Calculations on CoNi3Cu2 [P-3m1] with EAM (force field) (remark: without LO-TO splitting) yield a highest Γ-point phonon frequency of 308 cm⁻¹.

With rev-vdW-DF2, we obtain for AuAgBr5 [C2/m] ((100) plane strained biaxially by +0.8%) a V/N of 31.9 Å3/atom.

Calculations on tantalum dioxide [Fm-3m] with DFT (PBEsol) yield a ΔH_f of -2.40 eV atom⁻¹.

Calculations on Fe2PtNiN [P4/mmm] with rVV10 (remark: without LO-TO splitting) yield a highest Γ-point phonon frequency of 565 cm⁻¹.

Calculations on cyclododecasulfur (sulphur) (at p = 6 GPa) with r2SCAN+D3(BJ) yield a V/N of 20.0 Å3/atom. When S (Pnnm) at ambient pressure is measured, the volume is 26.05 Å³/atom (diffraction).

Calculations on Cu4Ni2SiGeO10 [Cm] with r2SCAN meta-GGA (remark: doubtful: two programs disagree under PBEsol) yield a net magnetic moment μ of 0.44 μB per atom.

Calculations on U2PN2 [P-3m1] with HSE12 yield a net magnetic moment μ of 0.60 μB per atom.

With r2SCAN meta-GGA, we obtain for Ba4Hf3O10 [I4/mmm] (ε_[001] = -2%, uniaxial) an electron band mass of 0.51 m_e.

Calculations on K3NaAg2SbBi [Pm] (Pm atomic arrangement with 52% mixed pairs) with DFT (PBEsol) (remark: doubtful: a label or description may not fit the structure that was computed) yield a ΔE relative to the Pm ordered structure (48% unlike pairs) of 1.937 meV atom⁻¹.

Calculations on Fe2PtPdNi2 [P4/mmm] with DFT (PBEsol) yield a compression modulus of 219 GPa.

With DFT-LDA, we obtain for Mg2Pt4AlGa3 [Fmm2] (remark: doubtful: it includes the strain energy of another functional's geometry) a ΔH_f of -0.69 eV atom⁻¹.

With HSE06 hybrid DFT, we obtain for AcCd2BiO6 [R3] (R3 atomic arrangement with 62% mixed pairs) a calculated energy gap of 2.04 eV.

Calculations on MgMoN2 [P63mc] with DFT (PBEsol) yield a V/N of 10.7 Å3/atom. When MgMoN2 (P63/mmc) is measured, the volume is 9.68 Å³/atom (298 K, diffraction).

With DFT (PBEsol), we obtain for CsBe4Bi3 [P4/mmm] a lowest zone-centre optic mode frequency (negative when imaginary) of -77.60 cm⁻¹.

With MACE-MPA-0 (machine-learned potential), we obtain for HfPtO4 [I41md] (remark: without LO-TO splitting) a highest Γ-point phonon frequency of 717 cm⁻¹.

With HSE06 hybrid DFT, we obtain for Nb2CoCu [I4/mmm] (+3% uniaxial strain along [110]) a V/N of 14.6 Å3/atom.